First-principles data

When Co6NiPd (space group Pm, #6) (Pm order with 56% unlike pairs) is calculated with PBEsol, the net magnetic moment is 1.37 μB per atom.
We ran HSE06 on LiCrSe2 (space group P-3m1, #164) and found that its net magnetic moment is 0.75 μB per atom.
When RhCo2Ni9 (space group P4/mmm, #123) is calculated with PBEsol, the net magnetic moment is 0.83 μB per atom.
We ran r2SCAN on PuNi3 (space group R-3m, #166) and found that its net magnetic moment is 1.14 μB per atom.
When Mn2GeAl (space group P4/mmm, #123) is calculated with HSE03, the net magnetic moment is 1.52 μB per atom.
We ran SCAN+rVV10 on L10 FePt (space group P4/mmm, #123) and found that its net magnetic moment is 1.74 μB per atom. Measurements on FePt (P4/mmm) find a net moment of 1.7 μB/atom.
We ran PBEsol+SOC on CsMnC3N3 (space group Fm-3m, #225) and found that its net magnetic moment is 0.12 μB per atom.
When CeCu2Sn2 (space group I4/mmm, #139) is calculated with PBEsol, the net magnetic moment is 0.14 μB per atom.
When Tb3Ga5O12 (space group Ia-3d) is calculated with HSE06, the net magnetic moment is 0.90 μB per atom.
We ran EV93 on Mg2ZrCrN4 (space group P2/m) and found that its net magnetic moment is 0.25 μB per atom.
We ran PBEsol on CoAu2CuGe2 (space group C2/m, #12) (on the lattice of CoAu2CuSn2) and found that its net magnetic moment is 0.00 μB per atom.
We ran PBEsol on Mg2Mn2S3Se (space group C2/m, #12) and found that its net magnetic moment is 0.00 μB per atom.
When Ti2FeAuCo2Al2 (space group P-4m2, #115) is calculated with WC (remark: not the ground state), the net magnetic moment is 0.15 μB per atom.
We ran AM05 on Mn2PtNi6 (space group C2/m, #12) and found that its net magnetic moment is 1.13 μB per atom.
We ran LDA on CsTmS2 (space group P6_3/mmc, #194) and found that its net magnetic moment is 0.49 μB per atom.
We ran PBEsol on MnCoSi (space group P-62m, #189) and found that its net magnetic moment is 1.10 μB per atom.
We ran rSCAN on TiNiFe2Ir2Al2 (space group P-4m2) (remark: not the ground state) and found that its net magnetic moment is 0.66 μB per atom.
When FeAs3O7 (space group C222_1, #20) is calculated with PBEsol (remark: not the ground state), the net magnetic moment is 0.16 μB per atom.
We ran PBEsol on Ce3LuTe2SeS (space group Pm, #6) (on the lattice of La3LuTe2SeS) and found that its net magnetic moment is 0.38 μB per atom.
We ran PBEsol on ScNbMnFe (space group P4_2/mmc, #131) and found that its net magnetic moment is 0.12 μB per atom.
We ran PBEsol+SOC on NpRh2Ge2 (space group I4/mmm, #139) (+4.5% uniaxial strain along [001]) and found that its net magnetic moment is 0.73 μB per atom.
When Eu2PBr (space group R-3m, #166) (+2% uniaxial strain along [11-20], other dimensions held) is calculated with r2SCAN, the net magnetic moment is 3.50 μB per atom.
We ran r2SCAN on CdCr2VO6 (space group R3) (+1% uniaxial strain along [11-20]) and found that its net magnetic moment is 0.70 μB per atom.
When C6H18Cr2N12 (space group R-3) (at 1 GPa) is calculated with DD-RSH-CAM, the net magnetic moment is 0.16 μB per atom.
When FeCo4Zn2Sn (space group P4/mmm, #123) is calculated with r2SCAN, the net magnetic moment is 0.87 μB per atom.
We ran HSE06 on Ni4SnSiO8 (space group F-43m, #216) (spins up-up-down-down) and found that its net magnetic moment is 0.00 μB per atom.
When Ir7Co (space group Fm-3m, #225) is calculated with WC, the net magnetic moment is 0.00 μB per atom.
When CdFeC2O6 (space group R-3) (spins alternating (10-11) planes) is calculated with r2SCAN, the net magnetic moment is 0.00 μB per atom.
We ran HSE06 on brownmillerite Sr2Fe2O5 (space group Pbcm, #57) (+0.8% uniaxial strain along [010]) and found that its net magnetic moment is 1.11 μB per atom.
We ran mBEEF on Ru5Al3 (space group Cmmm) and found that its net magnetic moment is 0.00 μB per atom.
When Co6PtNi2 (space group P-3m1, #164) is calculated with HSE06 (remark: doubtful: the run may have ended in a false, metastable or unconverged electronic or spin state), the net magnetic moment is 1.53 μB per atom.
When SrRuTeO6 (space group P312, #149) (-0.75% biaxial strain in the (0001) plane) is calculated with HISS, the net magnetic moment is 0.22 μB per atom.